Calculated properties

In experiments on bulk LaNiO3 (R-3c), the band gap is 0 eV (a metal, no gap). We ran HSEsol on the (11-20) surface of LaNiO3 (R-3c) (10.8 Å film) and found that its computed VBM–CBM gap is 0.00 eV.

We ran SCAN+rVV10 on MgCd2ZnS4 (P-42m) and found that its computed VBM–CBM gap is 2.24 eV.

We ran r2SCAN+SOC on monoclinic cesium tetrafluoroarsenite (CsAsF4) (#5) and found that its computed VBM–CBM gap is 5.24 eV.

When the tetragonal Sr3BiS4 (100) surface (#139) (film thickness 15.0 Å) is calculated with HSE06, the computed VBM–CBM gap is 0.00 eV.

We ran HISS+SOC on the monoclinic HgGeSe (010) surface (#11) (film thickness 7.9 Å) and found that its computed VBM–CBM gap is 0.89 eV.

When the monoclinic CsZnInP2 (010) surface (#12) (film thickness 6.2 Å) is calculated with HSE06, the computed VBM–CBM gap is 0.58 eV.

We ran HSE06+D3 on trigonal InSiTe3 (#162) and found that its computed VBM–CBM gap is 1.04 eV.

As measured, bulk SrIrO3 (Pnma) has a band gap of 0 eV (a metal, no gap). When the perovskite SrIrO3 (100) surface (film thickness 8.4 Å) is calculated with r2SCAN+SOC, the computed VBM–CBM gap is 0.00 eV.

When orthorhombic VCoGe (#62) is calculated with OFR2, the computed VBM–CBM gap is 0.00 eV.

When the (11-20) surface of ZnGa4As4S (R3m) (4.0 Å film) is calculated with HISS+SOC, the computed VBM–CBM gap is 2.56 eV.

When tetragonal Mg3TaPd4 (#123) is calculated with HSE06, the computed VBM–CBM gap is 0.00 eV.

When the orthorhombic SrPtIn4 (110) surface (#63) (film thickness 4.4 Å) is calculated with r2SCAN, the computed VBM–CBM gap is 0.00 eV.